Simulation summary

Formula, Symmetry, System, Theory, Remark, Result, observed
Ca3Ru2O7, No. 139, -, GGA-PBEsol, doubtful, largest local magnetic moment (spin contribution) 1.246 μ_B, "Ca3Ru2O7 (Cmc21): ordered moment 1.8 μB (for Ru, give or take 0.2, at 3.5 K, by neutron diffraction, on a single crystal)"
V3MnP4O16, No. 6, -, r²SCAN, -, largest local magnetic moment (spin contribution) 4.420 μ_B, -
Na2Mn2TeO6, No. 12, -, r²SCAN, -, largest local magnetic moment (spin contribution) 4.510 μ_B, -
Ge2V2Te5, No. 164, -, HSEsol, -, largest local magnetic moment (spin contribution) 2.099 μ_B, -
hexagonal Gd2O3, -, -4.5% uniaxial deformation along [1-100], HSE06+D3(BJ), -, largest local magnetic moment (spin contribution) 6.837 μ_B, -
EuSiAs, No. 62, -, PBE+U, -, largest local magnetic moment (spin contribution) 6.720 μ_B, -
Ni3V4O6F6, C2, -, PBE+U, -, largest local magnetic moment (spin contribution) 1.880 μ_B, -
Cs2MnO3, No. 64, -, r²SCAN, -, largest local magnetic moment (spin contribution) 2.840 μ_B, -
Ba2LaRuO6, No. 148, at 5 gigapascals, GGA-PBEsol, -, largest local magnetic moment (spin contribution) 1.871 μ_B, "Ba2LaRuO6 (P-1) at ambient pressure: ordered moment 1.96 μB (powder, for Ru, neutron diffraction)"
KFeAsO4, P212121, -, PBE+U, -, largest local magnetic moment (spin contribution) 3.730 μ_B, -
In4V2O7, P-3m1, -, PBE+U, -, largest local magnetic moment (spin contribution) 0.000 μ_B, -
MnO, I-4m2, +1.5% biaxial strain in the (001) plane, PBE+U, -, largest local magnetic moment (spin contribution) 4.433 μ_B, unstrained MnO (Fm-3m): ordered moment 4.79 μB (for Mn)
Fe2HfTiO6, No. 146, at 4.5 gigapascals, PBE+U, -, largest local magnetic moment (spin contribution) 3.649 μ_B, -
In2MnSnTe4, No. 121, "(001) biaxial strain, ε = -0.8%", GGA-PBE, -, largest local magnetic moment (spin contribution) 3.953 μ_B, -
CdCr4O7, No. 15, -, r²SCAN, -, largest local magnetic moment (spin contribution) 2.940 μ_B, -
Cs6NiO4, No. 186, -, PBE+U, -, largest local magnetic moment (spin contribution) 1.780 μ_B, -
V3SbO6, R3, -, r²SCAN, -, largest local magnetic moment (spin contribution) 2.430 μ_B, -
LiFeF4, I41/amd, at 7.5 GPa, mBJ, not the ground state, largest local magnetic moment (spin contribution) 4.317 μ_B, -
LaFe9P5, No. 194, -, GGA-PBE, -, largest local magnetic moment (spin contribution) 1.750 μ_B, -
VFeP2S6, No. 5, at 3 gigapascals, rVV10, -, largest local magnetic moment (spin contribution) 2.875 μ_B, -
Gd2O2Te, I4/mmm, -, WC, -, largest local magnetic moment (spin contribution) 6.875 μ_B, -
FeO, No. 119, -, PBE+U, -, largest local magnetic moment (spin contribution) 3.347 μ_B, "FeO (Fm-3m): ordered moment 4.03 μB (for Fe, for the composition Fe₀.₉₉O, at 8 K, by neutron diffraction, on a powder)"
grattarolaite (Fe3PO7), -, "(0001) biaxial strain, ε = +1.2%", DFT-LDA, not the ground state, largest local magnetic moment (spin contribution) 4.159 μ_B, "unstrained Fe3PO7 (rhombohedral, non-centrosymmetric, R3m): ordered moment 4.3 μB (powder, for Fe)"
Ca2MgV2O7, No. 36, -, PBE+U, -, largest local magnetic moment (spin contribution) 0.970 μ_B, -
KFeVF6, Imma, -, r²SCAN, -, largest local magnetic moment (spin contribution) 3.760 μ_B, -
NiPd2Zn, No. 123, -, r²SCAN, doubtful, largest local magnetic moment (spin contribution) 0.710 μ_B, -
V5Bi4Sb5, P4/n, -, GGA-PBE, -, largest local magnetic moment (spin contribution) 0.000 μ_B, -
LiV2O5, Pmmn, -, r²SCAN+rVV10, -, largest local magnetic moment (spin contribution) 0.389 μ_B, -
CrSBr, -, ultrathin sheet, HSE, -, largest local magnetic moment (spin contribution) 3.054 μ_B, -
MoFe3B3, No. 63, -, GGA-PBE, -, largest local magnetic moment (spin contribution) 1.800 μ_B, -
spinel CdCr2S4, -, "(001) biaxial strain, ε = +2.25%", RPBE, -, largest local magnetic moment (spin contribution) 2.783 μ_B, "unstrained CdCr2S4 (normal cubic spinel, Fd-3m): ordered moment 3 μB (single crystal, for Cr, 2 K, SQUID magnetometry)"
CuMnSb, No. 119, "+2% biaxial strain in (100), no Poisson relaxation", GGA-PBE, -, "largest local magnetic moment (spin contribution) 3.987 μ_B; strain energy per atom 7.935 meV/atom; average in-plane normal stress (+ tensile, − compressive) 3.225 GPa", "unstrained CuMnSb (cubic half-Heusler, F-43m): ordered moment 3.95 μB (for Mn)"